Calculated properties

When Mg₂CuZnO₄ (No. 47) is calculated with LAK (remark: doubtful: it includes the strain energy of another functional's geometry), the E_f is -2.08 eV/atom.
We ran PBEsol on a neutral molybdenum vacancy (site 2 of 2) in delta3-molybdenum mononitride (32-atom supercell) and found that its DOS within ~0.4 eV of EF is 0.443 states/eV per atom.
We ran PBEsol on a neutral Ge-on-Sn antisite in GeSnO4 (Cmmm) (24-atom cell, from the pure elements) and found that its defect formation energy is 0.12 eV.
We ran PBE on a neutral sodium vacancy in K₂NaGaP₂ (No. 15) (24-atom supercell) (remark: doubtful) and found that its cell spin magnetic moment is 1 μB.
When SnSSe (alloy, P-3m1) is measured, the band gap is 1.59 eV (nanostructure, diffuse reflectance). We ran LDA on a two-dimensional crystal of Janus SnSSe (No. 156) (3 layers thick) and found that its calculated band gap Eg is 0.64 eV.
We ran PBE on TaWS₂Se₂ (No. 187) (remark: doubtful) and found that its DOS within ~0.4 eV of EF is 0.376 states/eV per atom.
When a sheet of Mo4SSe7 (Cm) (2 layers) is calculated with r2SCAN+rVV10 (remark: doubtful), the IP is 5.18 eV.
When the (010) M'-yttrium tantalate surface (film 16.6 angstroms in thickness) is calculated with PBE, the electron affinity χ is 3.48 eV.
We ran r2SCAN on the (100) surface of In5N4As (Imm2) (5.5 Å film) and found that its electron affinity χ is 4.51 eV.
When nitrogen incorporated on the oxygen sublattice (site 2 of 5) in ordered Ge₀.₅Si₀.₅O₂ (No. 5) (1 in every 24 substituted) is calculated with HSE06@PBE, the calculated electronic gap between occupied and empty levels is 3.228 eV, the cell spin magnetic moment is 1 μB and the maximum atom-resolved spin moment is 0.311 μB.
We ran r2SCAN on ordered Sn₀.₅Ge₀.₅ (No. 44) and found that its cell length a is 4.333 Å, its b-axis lattice constant is 4.340 Å and its cell length c is 30.68 Å.
When the (110) IrWO₅ surface (No. 38) (film 4.1 angstroms in thickness) is calculated with PBE, the calculated band gap Eg is 0.00 eV.